| Compound | Symmetry | Theory | Result | measured |
|---|---|---|---|---|
| Ta4Nb3Ru | P4/mmm, No. 123 | r2SCAN meta-GGA | Im ε_inter at ħω = 0.5 eV 102; Im ε_inter at ħω = 0.75 eV 43; Im ε_inter at ħω = 1 eV 35; Im ε_inter at ħω = 1.25 eV 34; Im ε_inter at ħω = 1.5 eV 30; Im ε_inter at ħω = 2 eV 21 | - |
| Zr6C2O3N | C2/m, No. 12 | r2SCAN meta-GGA | Zr 4d contribution to N(EF) in states per eV per Zr atom 0.54; C 2p contribution to N(EF) in states per eV per C atom 0.059; O 2p contribution to N(EF) in states per eV per O atom 0.076; N 2p contribution to N(EF) in states per eV per N atom 0.048 | - |
| BaSrCuO3 | Imm2, No. 44 | HSE06 hybrid DFT | size of the largest magnetic moment inside any copper atomic sphere 0.62 μB | - |
| SrBe2MnF8 | C2/m, No. 12 | r2SCAN+U | absolute value of eQV_zz/h at the beryllium nucleus 0.196 MHz; highest pure quadrupole resonance frequency of beryllium 0.099 MHz; electric field gradient Vzz at Mn -4.93 ×10²¹ V/m²; η of the EFG at Mn 0.63; absolute value of eQV_zz/h at the manganese nucleus 39.3 MHz; highest pure quadrupole resonance frequency of manganese 11.0 MHz | - |
| Cu3O4 | P21/c | r2SCAN meta-GGA | crystal density 5.96 g/cc | - |
| U2Ti | P6/mmm | r2SCAN meta-GGA | mean atoms-in-molecules (AIM) basin volume for U 21.8 Å3; mean atoms-in-molecules (AIM) basin volume for Ti 10.8 Å3 | - |
| K3Y3ZrS8 | R-3m, No. 166 | r2SCAN+rVV10 shifted to the HSE06 gap | ordinary index no at 589 nm (E ⊥ c) 2.40; nc(589 nm) 2.20 | - |
| C10H4Cl6N2 | C2/c, No. 15 | r2SCAN+rVV10 | average volume per atom 14.3 Å3/atom | volume 14.72 Å³/atom (100 K, diffraction) |